compound; space group; case; functional; remark; result; lab value
alpha-SSn; Pnma, orthorhombic; Cl on the S site, (100)-oriented, in-plane biaxial strain of +2.4%, 1 of 16 sites doped; rVV10; doubtful; substitutional energy 0.02 eV; -
magnesium cadmium zinc oxide MgCdZnO3; P3m1, trigonal; neutral vacancy on the Mg sublattice, 24-atom supercell; AM05; -; "cell spin magnetic moment 2 Bohr magnetons; max. atomic spin moment ms 0.487 Bohr magnetons"; -
Ru-Ir compound Ru3Ir; Imm2, orthorhombic; (1 0 0) facet, 8.1 Å thin film; GGA-PBEsol; -; "avg. NN distance rNN 2.573 Å; slab thickness between the outermost nuclei 6.537 Å; closest atom–atom distance 2.562 Å"; -
kotulskite (PdTe); -; (11-20) facet, 10.5 Å thin film; MACE-MPA-0 (machine-learned potential); -; surface energy 0.44 J/m2; -
CGeSi2(1 0 0) slab; Pmn2_1, orthorhombic; 10.1 Å thin film; GGA-PBEsol; -; IP 4.91 eV; -
W4TeSe7; -; sheet; PET-OMAD-S+D3(BJ) (machine-learned potential); -; formation energy from the elements -0.33 eV atom⁻¹; -
2H-S2Sn; P-3m1, trigonal; Ga on the Sn site, 1 of 9 replaced; PBE+D3(BJ); -; "a-axis lattice constant 3.666 Å; cell length c 5.580 Å; average nearest-neighbor distance at the 6-coordinate dopant site 2.501 Å; change in average atomic volume -3.827 %"; -
MgP2SnS6; -; Si substituting for P in a sheet, 1 in 6; r²SCAN; -; "cell spin magnetic moment 1 Bohr magnetons; max. atomic spin moment ms 0.064 Bohr magnetons"; -
hexagonal BiNa3; P6_3/mmc, hexagonal; neutral vacancy on the Bi sublattice, 24-atom supercell; GGA-PBEsol; -; "average nearest-neighbor outward relaxation at the defect site 0.065 Å; largest displacement magnitude among host-lattice atoms 0.494 Å"; -
BiCdClO2; P2_1/m, monoclinic; two-dimensional crystal, 2-layer-thick film; PBE+D3(BJ); -; conduction band minimum below the vacuum level 4.03 eV; -
Sc-Au compound ScAu2; I4/mmm, tetragonal; (1 0 0) facet, 8.8 Å thin film; MACE-MPA-0 (machine-learned potential); -; surface energy 1.39 J/m2; -
GeN4Si2(0 1 0) slab; P2_1/m, monoclinic; 4.4 Å thin film; PET-OMAD-S (machine-learned potential); -; surface energy 2.66 J/m2; -
δ-WN; P-6m2; (11-20) surface, 7.2 Å film; GGA-PBE; -; electronic DOS in a window of about ±0.2 eV centered on the Fermi energy 0.645 states/eV per atom; -
lithium strontium titanium hydride LiSrTiH6; F-43m, cubic; Zn on the Li site, 1 of 4 replaced; r²SCAN; -; "cell spin magnetic moment 5 Bohr magnetons; max. atomic spin moment ms 0.673 Bohr magnetons"; -
SrCaSi; Pnma; -; GGA-PBEsol; -; V/N 29.4 Å^3/atom; volume = 30.63 Å³/atom (diffraction)
titanium tantalum niobium carbide TiTa2NbC4; Cmmm, orthorhombic; -; LAK; -; electronic DOS in a window of about ±0.4 eV centered on the Fermi energy 0.301 states/eV per atom; -
tantalum nitride Ta3N5; -; slab cut parallel to the (001) plane, with a thickness of about 10 Å; GGA-PBEsol; -; IP 4.76 eV; -
O2TeY2(1 0 0) slab; I4/mmm, tetragonal; 3.9 Å thin film; HSE; -; calculated bandgap energy 2.03 eV; -
C2GeSi3(1 1 0) slab; C222_1, orthorhombic; 9.1 Å thin film; GGA-PBE; -; IP 4.63 eV; -
Mg4SiGe; P4/mmm; (101) surface, 3.6 Å film; DFT-LDA; -; surface energy 0.74 J/m2; -
manganese antimonide MnSb; -; slab cut parallel to the (10-10) plane, around 10 angstroms thick, outermost antimony swapped out for bismuth; GGA-PBEsol; -; net magnetic moment μ 1.54 μB per atom; -
MoS2Se6W3; P3m1, trigonal; neutral S-on-W antisite defect (site 2 of 3), 36-atom supercell; PBE+D3(BJ); -; calculated energy gap between occupied and unoccupied states 0.000 eV; -
Bi2GeSb2Te7; P3m1, trigonal; neutral Sb-on-Ge antisite defect, 48-atom cell, chemical potentials of the pure elements; MACE-MPA-0 (machine-learned potential); doubtful: it includes the strain energy of another functional's geometry; ΔEf 0.02 eV; -
magnesium zinc selenide MgZnSe2; P3m1, trigonal; (11-20) facet, 4.1 Å thin film; AM05; -; IP 6.28 eV; -